Computed values

trigonal ordered SrCd0.5Zn0.5OS [P3m1] was studied in MACE-MPA-0 (machine-learned potential), where its cell volume per atom equals 20.8 A^3/atom.
tetragonal VNi [P4/mmm] (+0.5% [001] uniaxial strain) was studied in PBEsol, where its cell volume per atom equals 11.4 A^3/atom.
monoclinic ordered Mg1.5Cd0.5Hf2Co3 [Pm] was studied in r²SCAN, where its cell volume per atom equals 16.0 A^3/atom.
Within PET-OMat-S (machine-learned potential), cubic CuFe5Se8 [F-43m] is found to have a cell volume per atom of 18.1 A^3/atom.
monoclinic Fe2Te [C2/m] was studied in r²SCAN (remark: doubtful), where its cell volume per atom equals 18.0 A^3/atom.
tetragonal OsSn2 [I4/mcm] (+1.5% [100] uniaxial strain) was studied in r²SCAN, where its cell volume per atom equals 19.9 A^3/atom.
Within r2SCAN+rVV10, α-germanium selenide is found to have a cell volume per atom of 23.7 A^3/atom. When it is measured, the volume is 22.91 Å³/atom (diffraction).
Within r²SCAN, TaNbW2Ru4Co8 [I4mm] is found to have a cell volume per atom of 12.5 A^3/atom.
tetragonal ordered TlLiSe0.5Te0.5 [P4mm] was studied in PBEsol, where its cell volume per atom equals 25.1 A^3/atom.
tetragonal Au3Bi [I4/mmm] was studied in BEEF-vdW, where its cell volume per atom equals 21.7 A^3/atom.
α′-Ag3In [Pm-3m] (+1.2% uniaxial strain along [111]) was studied in r²SCAN, where its cell volume per atom equals 18.5 A^3/atom. As measured, unstrained Ag3In (Pm-3m) has a volume of 17.79 Å³/atom (diffraction).
Within PBEsol, tetragonal Y5CoLi4 [P4/mmm] is found to have a cell volume per atom of 23.3 A^3/atom.
Within rev-vdW-DF2, monoclinic ordered Hf0.4Zr0.6Se0.8Te1.2 [Cm] is found to have a cell volume per atom of 28.2 A^3/atom.
Sc2InS [R3m] was studied in MACE-MPA-0 (machine-learned potential), where its cell volume per atom equals 21.1 A^3/atom.
gamma-silicon nitride [Fd-3m] (-1.5% (111) biaxial strain) was studied in MACE-MPA-0 (machine-learned potential), where its cell volume per atom equals 8.3 A^3/atom. Measurements on unstrained Si3N4 (P63/m) find a volume of 10.42 Å³/atom (diffraction).
tetragonal Y5AgSe8 [I-4] was studied in MS2, where its cell volume per atom equals 23.2 A^3/atom.
Within PBEsol, cubic barium zirconate [Pm-3m] is found to have a cell volume per atom of 14.6 A^3/atom. In experiments on it, the volume is 14.73 Å³/atom (diffraction).
Within optPBE-vdW, triclinic C20H14N2O8 [P-1] is found to have a cell volume per atom of 9.8 A^3/atom. In experiments on it, the volume is 9.84 Å³/atom (296 K, diffraction).
Within rVV10, monoclinic Hf3TaS2Te5Se [Pm] (-3% (010) biaxial strain) is found to have a cell volume per atom of 26.6 A^3/atom.
Within PET-OMat-S (machine-learned potential), monoclinic ScVTa2O8 [P2] (+1.5% (001) biaxial strain) is found to have a cell volume per atom of 11.9 A^3/atom.
Within HSE06, Zr2Ni12Si7 [P-3] (-2.4% biaxial strain in the (11-20) plane) is found to have a cell volume per atom of 11.8 A^3/atom.
Within PET-OMAD-S+D3(BJ) (machine-learned potential), β-beryllium oxide is found to have a cell volume per atom of 7.0 A^3/atom. In experiments on it, the volume is 6.97 Å³/atom (diffraction).
Within r²SCAN, cubic tin dioxide [Pa-3] is found to have a cell volume per atom of 11.1 A^3/atom. As measured, SnO2 (P42/mnm) has a volume of 11.97 Å³/atom (diffraction).
orthorhombic AgZn5 [Cmmm] (+1.2% (001) biaxial strain) was studied in PET-OMat-S (machine-learned potential), where its cell volume per atom equals 15.4 A^3/atom.
Within rev-vdW-DF2, trigonal Sn2PtS3Se3 [P3m1] (-0.5% [1-100] uniaxial strain) is found to have a cell volume per atom of 22.8 A^3/atom.
Within r²SCAN, GaSnBi [I4mm] (-1% biaxial strain in the (100) plane) is found to have a cell volume per atom of 25.6 A^3/atom.
Within PET-OMAD-S (machine-learned potential), orthorhombic CaMg2Ir [Cmcm] (+0.5% (001) biaxial strain) is found to have a cell volume per atom of 21.6 A^3/atom.
cubic tin telluride (-0.8% [001] uniaxial strain) was studied in PBEsol, where its cell volume per atom equals 30.9 A^3/atom. When unstrained SnTe (Fm-3m) is measured, the volume is 31.55 Å³/atom (diffraction).
Within HSE06, TaRu2Al5 [I4/mmm] is found to have a cell volume per atom of 14.8 A^3/atom.
hexagonal Pd2Au3AgIn3 [P-62m] (at a pressure of 5 GPa) was studied in r²SCAN, where its cell volume per atom equals 17.5 A^3/atom.
Within r²SCAN, hexagonal Sc3NiCu2Al3 [P-62m] is found to have a cell volume per atom of 16.2 A^3/atom.
Within r²SCAN, La2CoIn8 [P4/mmm] is found to have a cell volume per atom of 24.7 A^3/atom.